{"formula": "Ba2MgBi2", "sg": "Ibam", "xc": "hybrid DFT (HSE06)", "cell volume per atom [Å³ per atom]": 39.6}
{"formula": "Ba1 Hf2 O6 Pb1", "sg": "Fm-3m, #225", "xc": "DFT (r2SCAN)", "cell volume per atom [Å³ per atom]": 14.3}
{"formula": "F4 K1 Mn1", "sg": "P21/c, #14", "measured": "volume 14.15 Å³/atom (293 K, diffraction)", "xc": "r²SCAN+rVV10", "cell volume per atom [Å³ per atom]": 13.8}
{"formula": "Ba8 I4 S1 Se1 Te2", "sg": "Immm, #71", "xc": "DFT-PBEsol", "cell volume per atom [Å³ per atom]": 38.6}
{"formula": "Cu1 Pt1 Rh1 Ti1", "sg": "P-1, #2", "xc": "DFT (r2SCAN)", "cell volume per atom [Å³ per atom]": 13.8}
{"formula": "Bi2 Cd1 K2 Sr1", "sg": "P-4m2, #115", "xc": "rSCAN", "cell volume per atom [Å³ per atom]": 39.0}
{"formula": "Co1 Cu3 Ni1", "sg": "Cm, #8", "xc": "PET-OMat-S (machine-learned potential)", "cell volume per atom [Å³ per atom]": 11.4}
{"formula": "AgAuCu4Ga2Te8", "sg": "Imm2", "xc": "DFT-PBEsol", "cell volume per atom [Å³ per atom]": 26.7}
{"formula": "Au1 Ba1 Te3 Y1", "sg": "Cmcm, #63", "xc": "PET-OMat-S (machine-learned potential)", "cell volume per atom [Å³ per atom]": 32.8}
{"formula": "Co1 Cu5", "sg": "Pm, #6", "xc": "DFT (r2SCAN)", "cell volume per atom [Å³ per atom]": 11.4}
{"formula": "Al1 Nb6 Sn1", "sg": "Pm-3, #200", "xc": "SevenNet-l3i5 (machine-learned potential)", "cell volume per atom [Å³ per atom]": 18.3}
{"formula": "Pd8 Pt2 Rh1", "sg": "C2/m, #12", "xc": "PET-MAD-S 1.6 (machine-learned potential)", "cell volume per atom [Å³ per atom]": 14.8}